Computed values

r2SCAN predicts that CsP3O8 (space group P1) has a V/N of 18.2 Å^3/atom.
PBE predicts that Sn6Mn6Zr (space group P6/mmm) has a D_calc of 8.31 g/cc, an E_compound − E_competing phases of 23 meV atom⁻¹, a cohesion energy of 3.82 eV atom⁻¹ and an electronic density of states at the Fermi level N(EF) of 0.28 per eV per atom.
r2SCAN gives AgMgY (space group P-62m) a shear modulus of 19 GPa and a Young modulus of 52 GPa.
r2SCAN+U gives gamma-WFe2O6 a V/N of 10.6 Å^3/atom. As measured, it has a volume of 10.59 Å³/atom (diffraction).
r2SCAN gives Mo2FeCaO8 (space group I-4) a formation energy of -2.27 eV atom⁻¹.
optB86b-vdW gives PtTeSe (space group P-3m1) a V/N of 22.8 Å^3/atom.
HSE06 predicts that GaAgCs2F6 (space group R-3m) has a calculated min. direct gap of 4.96 eV.
r2SCAN gives FeTiAs (space group Pnma) a maximum local moment m_max of 2.50 Bohr magnetons, a magnetization of 0.00 T, a spin polarization ratio at the Fermi energy (absolute value) of 0.0 % and an energy by which FM order is favored over the best competing order of -39 meV per magnetic atom.
r2SCAN+U gives Ni9O10 (space group C2/m) a D_calc of 6.36 g/cc and an electronic density of states at the Fermi level N(EF) of 0.16 per eV per atom.
r2SCAN gives CsY2CuTe4 (space group Cmcm) a V/N of 33.5 Å^3/atom.
PBE predicts that SnAlSc6 (space group P-6m2) has a calculated band gap Eg of 0.00 eV.
HSE06 gives InNaK2P2 (space group Ibam) a formation energy of -0.50 eV atom⁻¹.
PBE gives Co2FeB (space group Cmcm) a formation energy of -0.21 eV atom⁻¹.
HSE06 gives AuCuRb4Cl8 (space group Cmmm) a calculated band gap Eg of 0.83 eV.
r2SCAN+rVV10 gives NiP (space group I4/mmm) (NM calculation) a V/N of 15.1 Å^3/atom. Measurements on NiP (Pbca) find a volume of 12.72 Å³/atom (diffraction).
r2SCAN gives Be4ZnO5 (space group I-4m2) a D_calc of 3.92 g/cc and a cohesion energy of 5.73 eV atom⁻¹.
HSE06 predicts that CsDySe2 (space group P63/mmc) (remark: 4f levels left out) has a calculated min. direct gap of 3.36 eV.
r2SCAN with independent particles and HSE06's gap, where absorption reaches 1 per μm gives LaAl2B3O9 (space group P321) (gap: HSE06, wavelength: 589, thickness: 500) (remark: by direct transitions alone, 0.31 eV above the indirect gap) an absorption onset (α = 1 μm⁻¹) of 7.58 eV.
r2SCAN+U predicts that MnAlF5 (space group Cmcm) has a V/N of 12.1 Å^3/atom. Experiment gives MnAlF5 (Cmcm) a volume of 12.03 Å³/atom (diffraction).
HSE06 gives KBi(SeO4)2 (space group R-3) a calculated min. direct gap of 4.88 eV.
r2SCAN predicts that GdBi2O4Cl (space group P4/mmm) has a V/N of 17.0 Å^3/atom. In experiments on it, the volume is 16.75 Å³/atom (diffraction).
r2SCAN+rVV10 gives Hg2Br3Cl (space group Pmc21) a formation energy of -0.61 eV atom⁻¹.
HSE06 gives LaTlTe2 (space group P6_3/mmc) a calculated band gap Eg of 1.67 eV.
r2SCAN gives FeLa2N3 (space group Immm) a calculated band gap Eg of 0.55 eV.
r2SCAN predicts that BeW2GdB5 (space group P6_3/mmc) has a V/N of 9.9 Å^3/atom.
diffusion Monte Carlo on cohesion (with LDA's fixed nodes) gives AlYO3 perovskite a DMC atomization energy per atom of 6.91 eV atom⁻¹.
r2SCAN predicts that GaCaSiH (space group P3m1) has a V/N of 17.0 Å^3/atom. In experiments on it, the volume is 17.26 Å³/atom (diffraction).
r2SCAN predicts that CoBaN (space group P6_3/mmc) has a total magnetic moment per atom of 0.00 μ_B/atom.
r2SCAN predicts that SnTlSrNa (space group F-43m) has a formation energy of -0.43 eV atom⁻¹.
r2SCAN+rVV10 predicts that Hf2ON2 (space group Pnma) has a V/N of 10.9 Å^3/atom.
r2SCAN gives AgMo6Se8 (space group R-3) a calculated band gap Eg of 0.00 eV. In the lab, it shows a band gap of 0 eV (Chevrel phase, a metal, no gap).
HSEsol gives Cu2YLaTe4 (space group C2/m) a calculated min. direct gap of 0.54 eV and a D_calc of 6.50 g/cc.